First-principles data

| compound | symmetry | system | theory | remark | result | experimental value |
|---|---|---|---|---|---|---|
| monoclinic Mn2O3 | No. 15 | - | r²SCAN+rVV10 | - | volume 10.1 Å³ per atom | Mn2O3 (Ia-3): volume 10.48 Å³/atom (diffraction) |
| cubic CsCaI3 | No. 221 | - | r²SCAN+rVV10 | - | density 4.03 g/cm³; energy above competing phases 31 meV/atom; cohesive energy 3.30 eV/atom | CsCaI3 (Pnma): density 4.1 g/cm³ (single crystal) |
| orthorhombic PaTiN3 | No. 62 | - | DFT-r2SCAN | - | volume 11.8 Å³ per atom | - |
| orthorhombic K2LiGaP2 | No. 72 | - | DFT-PBE | - | theoretical least direct gap 1.60 eV | - |
| tetragonal BaBe2N2 | No. 127 | - | r²SCAN+rVV10 | - | formation energy -1.19 eV per atom | - |
| Cs3TaSe4 | I-43m | - | HSEsol | - | theoretical band gap 3.06 eV | - |
| Th2Ni2Sn | Cmmm | - | DFT-r2SCAN | - | formation energy -0.59 eV per atom | - |
| MAB phase Mo2AlB2 | - | - | DFT-r2SCAN | - | volume 11.1 Å³ per atom | - |
| trigonal SrCaMn2O2S2 | No. 156 | - | DFT-r2SCAN | - | volume 18.8 Å³ per atom | - |
| tetragonal SrRh2H7 | No. 139 | NM calculation | DFT-r2SCAN | - | volume 10.1 Å³ per atom | - |
| tetragonal InAlN2 | No. 122 | - | r²SCAN+rVV10 | - | formation energy -0.88 eV per atom | - |
| cubic MnBe2 | No. 227 | double counting: fixed, kelvin: 600 | PBEsol+DMFT at 600 K with a fixed double counting, paramagnetic | - | paramagnet's gap by DMFT 0.0 eV; mass enhancement by DMFT 3.1; electronic heat capacity coefficient γ by DMFT, per formula unit 20.3 mJ/(mol K²); lasting local moment by DMFT 1.5 μB; instantaneous local moment by DMFT 2.42 μB | - |
| orthorhombic KCdGaS3 | No. 17 | - | DFT-r2SCAN | - | volume 26.4 Å³ per atom | - |
| triclinic Rb13Fe4O17 | No. 1 | - | r²SCAN+U | the magnetic order is undecided | net magnetic moment 0.15 μB per atom | - |
| monoclinic NaPbScF6 | No. 15 | - | DFT-r2SCAN | - | formation energy -3.36 eV per atom | - |
| tetragonal CoTiAs2O6 | No. 122 | - | r²SCAN+U | - | largest atomic moment 2.56 μB; magnetisation 0.00 T; lead of parallel spins over the best other order -7.1 meV per magnetic atom | - |